{"compound": "xenotime-type LuPO4", "system": "+3% uniaxial strain along [001]", "method": "r²SCAN+D4", "average volume per atom [Å³/atom]": 11.5, "expt.": "unstrained LuPO4 (I41/amd): volume = 11.44 Å³/atom (298 K, diffraction)"}
{"compound": "BaPtAu4", "space_group": "Cmmm", "system": "at 2 GPa", "method": "SCAN+rVV10", "average volume per atom [Å³/atom]": 20.4}
{"compound": "SrCaAuP", "space_group": "F-43m, no. 216", "method": "rSCAN", "average volume per atom [Å³/atom]": 24.6}
{"compound": "Zr2Mo", "space_group": "Fmmm, no. 69", "method": "HSEsol", "average volume per atom [Å³/atom]": 19.9}
{"compound": "VNi", "space_group": "Cmmm, no. 65", "method": "r2SCAN", "average volume per atom [Å³/atom]": 11.7}
{"compound": "Ga2N", "space_group": "P63mc, no. 186", "method": "HSE12", "average volume per atom [Å³/atom]": 12.3}
{"compound": "Nb2GaC MAX phase", "space_group": "P63/mmc, no. 194", "system": "-0.75% biaxial strain in the (0001) plane", "method": "mBEEF", "average volume per atom [Å³/atom]": 14.1}
{"compound": "Mg2Hg4Se3S3", "space_group": "P1, no. 1", "method": "PBEsol", "average volume per atom [Å³/atom]": 26.0}
{"compound": "ordered InP0.25As0.25Sb0.5", "space_group": "R3m, no. 160", "system": "at 2 GPa", "method": "HSE06", "average volume per atom [Å³/atom]": 29.9}
{"compound": "V5Mo2", "space_group": "I4/mmm, no. 139", "system": "at 2.5 GPa", "method": "vdW-DF3-opt1", "average volume per atom [Å³/atom]": 13.5}
{"compound": "Sc2InN3", "space_group": "P-3m1", "system": "at 2 GPa", "method": "mBEEF", "average volume per atom [Å³/atom]": 11.8}
{"compound": "ordered Cd0.5Hg0.5SnSe", "space_group": "Pm, no. 6", "method": "PBEsol", "average volume per atom [Å³/atom]": 25.5}
{"compound": "K3Ag3As2", "space_group": "R-3m, no. 166", "method": "r²SCAN+D3(BJ)", "average volume per atom [Å³/atom]": 26.7, "expt.": "volume = 27.64 Å³/atom (diffraction)"}
{"compound": "Pb4Ir2Pt2C3N", "space_group": "Fmmm, no. 69", "method": "r2SCAN", "remark": "doubtful: two programs disagree under PBEsol", "average volume per atom [Å³/atom]": 19.1}
{"compound": "CdRhNiPb", "space_group": "F-43m, no. 216", "method": "HSE06", "average volume per atom [Å³/atom]": 16.5}
{"compound": "PbS2", "space_group": "I4/mcm, no. 140", "method": "PBEsol", "average volume per atom [Å³/atom]": 22.9}
{"compound": "ordered Cd0.5Hg0.5C2N2Se1.5S0.5", "space_group": "P1, no. 1", "method": "r²SCANh", "average volume per atom [Å³/atom]": 22.6}
{"compound": "1T-PtS2", "method": "rev-vdW-DF2", "average volume per atom [Å³/atom]": 18.2, "expt.": "volume = 18.26 Å³/atom (diffraction)"}
{"compound": "LaHfNi", "space_group": "P4/nmm, no. 129", "method": "HSE06", "average volume per atom [Å³/atom]": 23.0}
{"compound": "CaPtAs2O8", "space_group": "C2/m, no. 12", "method": "PBEsol", "average volume per atom [Å³/atom]": 13.0}
{"compound": "CuAl", "space_group": "P4/mmm", "method": "r2SCAN", "average volume per atom [Å³/atom]": 13.0, "expt.": "CuAl (C2/m): volume = 14.03 Å³/atom (diffraction)"}
{"compound": "Cu2Pb3Se2Te3", "space_group": "R3m, no. 160", "method": "r²SCAN+rVV10", "average volume per atom [Å³/atom]": 26.0}
{"compound": "Nb3Ge5As", "space_group": "C2, no. 5", "method": "HISS", "average volume per atom [Å³/atom]": 15.8}
{"compound": "DyWO4", "space_group": "Cmmm, no. 65", "method": "HSE06", "average volume per atom [Å³/atom]": 13.1}
{"compound": "ordered GaP0.75Sb0.25", "space_group": "R3m, no. 160", "method": "PET-OMAD-S (machine-learned potential)", "average volume per atom [Å³/atom]": 22.0}
{"compound": "Mg2ZnSSe2", "space_group": "Imm2", "method": "PET-OMat-S+D3(BJ) (machine-learned potential)", "average volume per atom [Å³/atom]": 23.5}
{"compound": "TaSi2C3", "space_group": "P3m1", "system": "+2% uniaxial strain along [0001]", "method": "HSE06", "average volume per atom [Å³/atom]": 11.7}
{"compound": "calcium titanate-type MgAl2O4", "system": "-0.5% uniaxial strain along [001]", "method": "r2SCAN", "average volume per atom [Å³/atom]": 8.5, "expt.": "unstrained MgAl2O4 (Fd-3m): volume = 9.42 Å³/atom (diffraction)"}
{"compound": "beta-Nb2N", "method": "PET-OMat-S (machine-learned potential)", "average volume per atom [Å³/atom]": 13.8}
{"compound": "ordered Mg0.5Zn0.5S0.5Se0.5", "space_group": "R3m, no. 160", "method": "CHGNet 0.3.0 (machine-learned potential)", "average volume per atom [Å³/atom]": 23.4}
{"compound": "Mo2RhCu", "space_group": "Pmmm, no. 47", "method": "PBEsol", "average volume per atom [Å³/atom]": 13.8}
{"compound": "Ga2ZnGeN4", "space_group": "I-4", "method": "AM05", "average volume per atom [Å³/atom]": 11.4}